DFT results

Formula & Symmetry & Case & Theory & Volume [Å³ per atom] & measured \\
\hline
Cs4Na2Li2TeSe3 & Fmm2 & at 4.5 GPa & GGA-PBEsol & 27.3 & - \\
Rh5Pd & P4/mmm & - & GGA-PBEsol & 13.7 & - \\
tetragonal AlN3Sc2 & I4/mmm, No. 139 & - & GGA-PBEsol & 10.3 & - \\
trigonal AlB2P3 & P3m1, No. 156 & -1.5% uniaxial strain along [0001] & DFT-LDA & 13.9 & - \\
tetragonal TiW3 & P4/mmm, No. 123 & - & HSE & 15.7 & - \\
rhombohedral Se3Ti2 & R-3c, No. 167 & +0.5% biaxial strain in the (0001) plane & GGA-PBEsol & 19.9 & - \\
NiAs-type platinum monobismuthide & - & - & GGA-PBEsol & 22.6 & volume = 22.13 Å³/atom (diffraction) \\
rhombohedral CaPt3SrZn & R3m, No. 160 & at 10 GPa & r²SCAN & 17.8 & - \\
W5Mo3 & P4/mmm & - & HSEsol+SOC & 15.4 & - \\
orthorhombic Au3Ba2Si & Pmm2, No. 25 & - & rMS-RPBEl & 28.2 & - \\
rhombohedral AlNZr2 & R-3m, No. 166 & - & MS-B86bl & 16.5 & - \\
MgHgSe2 & I-42d & -2% uniaxial strain along [001] & GGA-PBEsol & 27.3 & - \\
monoclinic ordered MgS0.25Te0.75 & Cm, No. 8 & - & PET-OMAD-S (machine-learned potential) & 30.2 & - \\
Nb3Mo5 & Fmmm & - & r2SCAN+SOC & 16.4 & - \\
rhombohedral AuCs2F & R-3m, No. 166 & - & SCAN & 35.1 & - \\
In2Ga4P3As3 & P3m1 & - & GGA-PBEsol & 23.1 & - \\
Sc2GeTe4 & C2/m & - & MACE-MPA-0 (machine-learned potential) & 29.9 & - \\
cubic Co4HfPt & F-43m, No. 216 & - & r²SCAN & 12.9 & - \\
WC-type niobium(III) nitride & P-6m2, No. 187 & - & DFT-LDA & 10.4 & volume = 10.44 Å³/atom (diffraction) \\
rhombohedral rubidium(I) oxide & R-3m, No. 166 & - & SevenNet-l3i5 (machine-learned potential) & 33.5 & Rb2O (Fm-3m): volume = 25.52 Å³/atom (diffraction) \\
PtNi3Al4 & Im-3m & - & HSE & 12.5 & - \\
monoclinic Ag2O4SiZn & Pc, No. 7 & +3% biaxial strain in the (001) plane & PET-MAD-S 1.6 (machine-learned potential) & 13.3 & unstrained Ag2O4SiZn (Pc): volume = 12.98 Å³/atom (diffraction) \\
SrCaSc2P2O2 & Pm & - & r2SCAN+rVV10 & 22.4 & - \\
trigonal CGe3Si2 & P3m1, No. 156 & +0.8% biaxial strain in the (11-20) plane & SG4 & 18.1 & - \\
tetragonal ordered Mg0.25Cd0.25Zn0.5S & P-42m, No. 111 & - & PBEsol+D3(BJ) & 20.7 & - \\
rhombohedral Ge2Pb3Se2Te3 & R3m, No. 160 & - & r²SCAN & 30.1 & - \\
Rb2Ra2S2O & Cm & - & r2SCAN+D4 & 38.0 & - \\
monoclinic ditin trioxide & P21/c, No. 14 & -1.5% biaxial strain in the (001) plane & PET-OMAD-S (machine-learned potential) & 13.6 & - \\
tetragonal ordered PbS0.2Se0.4Te0.4 & I4mm, No. 107 & - & HSE & 31.5 & - \\
tetragonal silver indium ditelluride & I-42d, No. 122 & - & GGA-PBEsol & 33.0 & volume = 33.02 Å³/atom (diffraction) \\
HfAg3S4 & P-43m & - & r²SCAN & 28.5 & - \\
tetragonal NiPt2Ru3 & P4/mmm, No. 123 & +1.5% biaxial strain in the (100) plane & HSE & 13.6 & - \\